Calculations on Zr₃O(0001)/rhombohedral alumina(0001) with r2SCAN+rVV10 (remark: this method failed a lab check: work of separation) yield an ideal work of separation of 1.83 J/m2.

With r2SCAN+rVV10, we obtain for tantalum disulfide (0001)/cubic lanthanum(111) an ideal work of separation of 2.71 J/m2, a shortest nearest-neighbor distance across the interface of 2.80 Å and a contact potential Vc of 2.68 eV.

With r2SCAN+rVV10, we obtain for ditantalum nitride (10-10)/4H silicon carbide (11-20) (remark: this method failed a lab check: work of separation) an ideal work of separation of 3.87 J/m2.

With r2SCAN+rVV10 with HSE06 band edges, we obtain for phosphorene monolayer on a tantalum nitride (100) electrode (remark: the sheet didn't stay whole; this method failed a lab check: a barrier's change between two contacts, against spectra) an n-SBH of 0.387 eV and a p-SBH of 1.13 eV.

Calculations on cadmium chloride (0001)/silicon(111) with r2SCAN+rVV10 yield a shortest nearest-neighbor distance across the interface of 3.68 Å.

Calculations on platinum diselenide (0001)/tungsten disulfide (0001) with r2SCAN+rVV10 (remark: this method failed a lab check: work of separation) yield an ideal work of separation of 0.300 J/m2.

Calculations on a β-(Al₀.₁₂₅Ga₀.₈₇₅)₂O₃/β-AlIn₀.₅Ga₀.₅O₃ heterostructure, (−201) orientation, at the in-plane lattice constant of β-AlIn₀.₅Ga₀.₅O₃ with a dielectric-dependent hybrid + spin-orbit coupling (remark: this method failed a lab check: barrier for holes) yield a valence band offset of β-(Al0.125Ga0.875)2O3 with respect to β-AlIn0.5Ga0.5O3 of -0.135 eV.

With DFT-r2SCAN, we obtain for Na5Mg6Zn4Al5S20 [Pc] a density ρ of 2.42 g/cm³, an energy relative to the most stable decomposition products of 28 meV/atom and a cohesive energy of 3.85 eV per atom.

With r2SCAN+rVV10 with HSE06 band edges, we obtain for zirconium(0001) in contact with Hf-terminated orthorhombic perovskite-structured strontium hafnate (010) an n-SBH of 1.40 eV.

With r2SCAN+rVV10, we obtain for iron(110)/magnesium oxide (100), lattice match 2 a shortest nearest-neighbor distance across the interface of 2.76 Å and an interfacial dipole shift of 2.10 eV.

With r2SCAN+rVV10 with HSE06 band edges, we obtain for gallium(II) sulfide (0001) deposited on GST(0001) a valence band offset of GaS with respect to Ge₂Sb₂Te₅ of -1.45 eV and a conduction band offset of GaS with respect to Ge₂Sb₂Te₅ of 0.496 eV.

Calculations on Ba₂ZnBi₂(010) deposited on Zr₃GeO₈(001) with r2SCAN+rVV10 with HSE06 band edges yield a valence band offset of Ba₂ZnBi₂ with respect to Zr₃GeO₈ of 4.86 eV and a conduction band offset of Ba₂ZnBi₂ with respect to Zr₃GeO₈ of -0.820 eV.

With HSE06 + spin-orbit coupling, we obtain for a ZnCdSe (18.75% Zn)/Zn₀.₁₂₅Cd₀.₁₈₇₅Mg₀.₆₈₇₅Se heterostructure, (001) orientation, at the in-plane lattice constant of InP a conduction band offset of Zn₀.₁₂₅Cd₀.₁₈₇₅Mg₀.₆₈₇₅Se with respect to Zn₀.₁₈₇₅Cd₀.₈₁₂₅Se of 0.830 eV, a valence band offset of Zn₀.₁₈₇₅Cd₀.₈₁₂₅Se with respect to Zn₀.₁₂₅Cd₀.₁₈₇₅Mg₀.₆₈₇₅Se of 0.565 eV, a calculated energy gap of Zn₀.₁₈₇₅Cd₀.₈₁₂₅Se of 1.46 eV and a calculated energy gap of Zn₀.₁₂₅Cd₀.₁₈₇₅Mg₀.₆₈₇₅Se of 2.85 eV.

Calculations on a vertical tin diselenide/gallium(II) sulfide heterostructure of monolayers with HSE06 with r2SCAN's spin-orbit shift yield a calculated energy gap of GaS of 3.30 eV and a calculated energy gap of SnSe₂ of 1.45 eV.

Calculations on PtSn(10-10)/4H silicon carbide (11-20) with r2SCAN+rVV10 yield a shortest nearest-neighbor distance across the interface of 2.14 Å and an interfacial dipole shift of -0.583 eV.

Calculations on gallium(001)/gallium phosphide (111)B with r2SCAN+rVV10 yield a shortest nearest-neighbor distance across the interface of 2.37 Å and an interfacial dipole shift of -0.321 eV.

Calculations on titanium(10-10) on cesium oxide (0001) with r2SCAN+rVV10 with HSE06 band edges (remark: this method failed a lab check: a barrier's change between two metals on one substrate) yield an n-SBH of 1.69 eV and a p-SBH of 0.574 eV.

With r2SCAN+rVV10 with HSE06 band edges, we obtain for Zr₃Al₃C₅(0001) on aluminum antimonide (111)A, lattice match 2 (remark: this method failed a lab check: a barrier's change between two metals on one substrate) an n-SBH of 0.948 eV and a p-SBH of 0.606 eV.

Calculations on palladium(001) in contact with spinel-structured magnesium gallate (001) with r2SCAN+rVV10 (remark: this method failed a lab check: a work of adhesion's change between two substrates) yield an ideal work of separation of 1.14 J/m2, a work of adhesion (capped at twice the metal surface energy) of 1.14 J/m2 and a contact angle (CA) of 117 °.

With r2SCAN+rVV10 with HSE06 band edges, we obtain for indium(001) on barium bromide (100) (remark: this method failed a lab check: a barrier's change between two metals on one substrate) an n-SBH of 1.81 eV and a p-SBH of 3.39 eV.

Calculations on tungsten diselenide (0001)/ruthenium diantimonide (010) with r2SCAN+rVV10 yield an ideal work of separation of 0.332 J/m2, a shortest nearest-neighbor distance across the interface of 3.45 Å and an interfacial dipole shift of -0.0587 eV.

Calculations on Fm-3m Au(111) on R-3 CrBr3(0001) with r2SCAN+rVV10 (remark: this method failed a lab check: work of separation) yield an ideal work of separation of 0.475 J/m2.

With DFT-r2SCAN, we obtain for SrCuSF [P4/nmm] a V/N of 16.8 Å3/atom. When it is measured, the volume is 16.94 Å³/atom (diffraction).

With r2SCAN+rVV10, we obtain for copper(100)/MgAu(100), lattice match 3 an ideal work of separation of 2.67 J/m2, a shortest nearest-neighbor distance across the interface of 2.43 Å and a contact potential Vc of -0.190 eV.

Calculations on the interface between nickel disilicide and SiGe(110) with r2SCAN with HSE06 band edges yield an n-SBH of 0.629 eV and a p-SBH of 0.406 eV.

With r2SCAN+rVV10, we obtain for TiN(001) on BeAl2O4(100) (olivine structure) a metal–substrate distance of 2.06 Å.

Calculations on TiTa₂C [P4/nmm] with DFT-PBEsol yield a magnetic moment of 0.00 μ_B/atom.

With r2SCAN with HSE06 band edges, we obtain for the interface between holmium and InAlP₂(001) (remark: this method failed a lab check: a barrier's change between two contacts on one III–V crystal; this method failed a lab check: a barrier's change between two nitrides or other such compounds on Si or Ge; 4f levels left out) an n-SBH of 0.490 eV and a p-SBH of 1.74 eV.

With r2SCAN+rVV10 with HSE06 band edges, we obtain for lithium iodide (100) deposited on lead sulfide (100), lattice match 2 a valence band offset of LiI with respect to PbS of -1.58 eV and a conduction band offset of LiI with respect to PbS of 2.94 eV.

Calculations on Ta₂N₃F [P-1] with DFT-r2SCAN yield a V/N of 11.4 Å3/atom.

Calculations on DyFeRuSiC [Amm2] with DFT-r2SCAN yield a density ρ of 8.38 g/cm³, an energy relative to the most stable decomposition products of 39 meV/atom and a DOS at EF of 0.33 per eV per atom.

Calculations on Ru₅Si₃(010)/tin(IV) fluoride (001) with r2SCAN+rVV10 yield a shortest nearest-neighbor distance across the interface of 1.67 Å and an interfacial dipole shift of -2.47 eV.